Computed values

Compound, Space group, Case, Theory, Remark, ω_max(Γ) [cm^-1], lab value
berlinite-type gallium phosphate, -, at 8 GPa, DFT-LDA, without LO-TO splitting, 1177, -
YInN2, P4/mmm, -, DFT-LDA, without LO-TO splitting, 477, -
rhombohedral double perovskite Ba₂BiTaO₆, -, -, DFT (PBEsol), without LO-TO splitting, 761, -
ScPb₂TaO₆, P4/mmm, -, SevenNet-0 (machine-learned potential), without LO-TO splitting, 735, ScPb2TaO6 (Fm-3m): highest zone-centre phonon 830 cm⁻¹ (Raman scattering)